Task: estimate the PBEsol+DMFT result for Fe$_2$Pt$_3$Pd$_7$ (space group C2/m).
Answer: max. long-lived d moment (PM state) 2.978 μ_B and largest instantaneous d-electron local moment 3.099 μ_B

Task: estimate the EV93 result for Li$_3$SbS$_4$ (space group I4/mmm) (at 6 GPa) (remark: doubtful: the average over energy may be far from the value at the Fermi level itself, and can even change the other way).
Answer: N(E) within ~0.2 eV of E$_F$ 0.440 states/eV per atom

Task: estimate the WC result for CaLiSeF (space group P4/nmm).
Answer: second-order elastic constant C$_{33}$ 85.27 GPa, second-order elastic constant C$_{44}$ 32.88 GPa, Poisson's ratio ν$_H$ in the Hill approximation 0.249, longitudinal acoustic velocity (polycrystalline average) 5.235 km s⁻¹, transverse sound velocity v$_t$ of the polycrystalline aggregate 3.027 km s⁻¹ and elastic Debye temperature θ$_D$ 390.8 K

Q: What does rev-vdW-DF2 give for Pb2CdBr6 (space group P-31m) (-1.5% uniaxial strain along [11-20])?
A: The volume per atom is 33 Å3/atom.

Q: What does DFT-HSE06 give for AgHgSI (space group Pmma)?
A: The calculated electronic band gap is 2.3 eV.

Task: estimate the DFT (LDA) result for orthorhombic GeS (space group Pnma) (+1.8% shear strain between [100] and [010]).
Answer: directionally averaged hole effective mass (harmonic mean) 1.147 m0
In experiments on unstrained GeS (orthorhombic layered, Pnma), the hole mass is 2.44 m_e (along c, 77 K, ARPES).

Task: estimate the DFT-HSE06 result for LuBiO$_3$ (space group R3c).
Answer: lattice parameter a 5.996 Å, lattice parameter c 15.16 Å, theoretical density 9.119 g cm⁻³ and mean nearest-neighbor separation 2.170 Å

Task: estimate the r²SCAN0 result for LaAlSe$_2$ (space group Cm) (at 6 GPa) (remark: doubtful).
Answer: calculated electronic band gap 1.5 eV

Q: What does rigid-ion Morse (force field) give for SrCaTiO4 (space group Cmcm)?
A: The VRH shear modulus G is 63.21 GPa, the E$_{VRH}$ is 163.0 GPa, the Poisson's ratio ν$_H$ in the Hill approximation is 0.289, the longitudinal acoustic velocity (polycrystalline average) is 7.022 km s⁻¹, the transverse sound velocity v$_t$ of the polycrystalline aggregate is 3.824 km s⁻¹ and the elastic Debye temperature θ$_D$ is 538.1 K.

Task: estimate the SevenNet-l3i5 (machine-learned potential) result for Cd$_2$Pb$_3$Sn$_3$S$_8$ (space group Pmm2) (+1.5% uniaxial strain along [100], other dimensions held).
Answer: total energy per atom referenced to zero strain 1.245 meV per atom and uniaxial stress (+ tensile, − compressive) 1.061 GPa

Task: estimate the DFT-HSE06 result for HgZn3S3Te (space group R3m) (-1.6% biaxial strain in the (0001) plane).
Answer: calculated electronic band gap 0.0 eV

Task: estimate the HISS result for C22H14N2 (space group P21/c) (at 4.5 GPa).
Answer: calculated electronic band gap 2.7 eV